{"formula": "trigonal Ru2Ga2Ge", "sg": "No. 164", "xc": "MACE-MPA-0 (machine-learned potential)", "cell volume per atom [Å³/atom]": 16.1}
{"formula": "monoclinic CoPd2NiSi4", "sg": "No. 6", "case": "-3% biaxial strain in the (001) plane", "xc": "MACE-MPA-0 (machine-learned potential)", "cell volume per atom [Å³/atom]": 12.9}
{"formula": "cubic barium zirconate", "sg": "No. 221", "measured": "volume 14.73 Å³/atom (diffraction)", "xc": "TM", "cell volume per atom [Å³/atom]": 14.9}
{"formula": "rhombohedral CdZn3Se2Te2", "sg": "No. 160", "xc": "HSE06 hybrid DFT", "cell volume per atom [Å³/atom]": 27.5}
{"formula": "Cu2AuSn", "sg": "P4/mmm", "xc": "r2SCAN meta-GGA", "cell volume per atom [Å³/atom]": 15.7}
{"formula": "rhombohedral In2Ga2AsSb3", "sg": "No. 166", "xc": "r2SCAN meta-GGA", "cell volume per atom [Å³/atom]": 24.6}
{"formula": "hexagonal Ba2Cu2PAs", "sg": "No. 187", "xc": "DFT-LDA", "cell volume per atom [Å³/atom]": 22.7}
{"formula": "H-type lanthanum disilicate", "sg": "No. 2", "case": "-0.8% uniaxial strain along [010]", "measured": "unstrained La2Si2O7 (P-1): volume 13.17 Å³/atom (diffraction)", "xc": "r2SCAN meta-GGA", "cell volume per atom [Å³/atom]": 13.2}
{"formula": "ScHfZr2N4", "sg": "P2/m", "xc": "HSE06 hybrid DFT", "cell volume per atom [Å³/atom]": 11.6}
{"formula": "tetragonal tantalum disulfide", "sg": "No. 136", "measured": "TaS2 (Fmm2): volume 35.06 Å³/atom (diffraction)", "xc": "SevenNet-l3i5 (machine-learned potential)", "cell volume per atom [Å³/atom]": 20.2}
{"formula": "tetragonal TiCo4Ga3", "sg": "No. 139", "case": "at 9 GPa", "xc": "CHGNet 0.3.0 (machine-learned potential)", "cell volume per atom [Å³/atom]": 11.6}
{"formula": "SnGeSTe", "sg": "Pm", "case": "-1.5% uniaxial strain along [010]", "xc": "r²SCAN+rVV10", "cell volume per atom [Å³/atom]": 26.5}
{"formula": "rhombohedral Ru3Co2Si5", "sg": "No. 166", "xc": "GGA-PBEsol", "cell volume per atom [Å³/atom]": 11.8}
{"formula": "triclinic HgGaCl4", "sg": "No. 2", "case": "+1.2% uniaxial strain along [100]", "xc": "CHGNet 0.3.0+D3(BJ) (machine-learned potential)", "cell volume per atom [Å³/atom]": 27.1}
{"formula": "P3-NaVS2", "case": "-1% uniaxial strain along [11-20]", "measured": "unstrained NaVS2 (R3m): volume 16.98 Å³/atom (diffraction)", "xc": "SevenNet-0 (machine-learned potential)", "remark": "not the ground state", "cell volume per atom [Å³/atom]": 18.3}
{"formula": "rhombohedral In4Al3NAs6", "sg": "No. 160", "case": "+1.5% biaxial strain in the (0001) plane", "xc": "GAM", "cell volume per atom [Å³/atom]": 26.3}
{"formula": "cubic La2CdS4", "sg": "No. 227", "xc": "DFT-LDA", "cell volume per atom [Å³/atom]": 27.6}
{"formula": "orthorhombic MnFe8Pd2Ni", "sg": "No. 25", "case": "-1.2% uniaxial strain along [001]", "xc": "MACE-MPA-0 (machine-learned potential)", "cell volume per atom [Å³/atom]": 12.4}
{"formula": "monoclinic Ca3BeGe6", "sg": "No. 6", "xc": "HSE06 hybrid DFT", "cell volume per atom [Å³/atom]": 22.6}
{"formula": "tungsten", "measured": "volume 15.85 Å³/atom (298 K, diffraction)", "xc": "EAM (force field)", "cell volume per atom [Å³/atom]": 15.5}
{"formula": "tetragonal Cd3HgS3Se", "sg": "No. 123", "xc": "GGA-PBEsol", "cell volume per atom [Å³/atom]": 20.6}
{"formula": "SrZn2O3", "sg": "Immm", "xc": "rigid-ion Morse (force field)", "cell volume per atom [Å³/atom]": 12.1}
{"formula": "Ca3Sc2O6", "sg": "I4/mmm", "xc": "WC", "cell volume per atom [Å³/atom]": 13.6}
{"formula": "orthorhombic HfTe3Se", "sg": "No. 40", "xc": "SevenNet-l3i5 (machine-learned potential)", "cell volume per atom [Å³/atom]": 31.2}
{"formula": "Sc4AgGa2In", "sg": "R-3m", "xc": "r2SCAN meta-GGA", "cell volume per atom [Å³/atom]": 20.1}
{"formula": "C19H15NO6S4", "sg": "P-1", "case": "at 0.5 GPa", "measured": "C19H15NO6S4 (P-1) at ambient pressure: volume 11.40 Å³/atom (300 K, diffraction)", "xc": "r²SCAN+D3(BJ)", "remark": "doubtful: the cell isn't fully relaxed", "cell volume per atom [Å³/atom]": 10.4}
{"formula": "Al9Y3N2", "sg": "P-3m1", "xc": "r2SCAN meta-GGA", "cell volume per atom [Å³/atom]": 18.5}
{"formula": "orthorhombic TaW5Nb", "sg": "No. 42", "xc": "r2SCAN meta-GGA", "cell volume per atom [Å³/atom]": 16.4}
{"formula": "orthorhombic Mg2LaNi", "sg": "No. 63", "measured": "volume 22.75 Å³/atom (diffraction)", "xc": "BEEF-vdW", "cell volume per atom [Å³/atom]": 22.8}
{"formula": "L10 FeAu", "xc": "HSE06 hybrid DFT", "cell volume per atom [Å³/atom]": 15.7}
{"formula": "hexagonal Ti6GaSi", "sg": "No. 187", "xc": "DFT-LDA", "cell volume per atom [Å³/atom]": 14.9}
{"formula": "FePtNi14", "sg": "Amm2", "case": "-0.75% biaxial strain in the (100) plane", "xc": "MACE-MPA-0 (machine-learned potential)", "cell volume per atom [Å³/atom]": 11.2}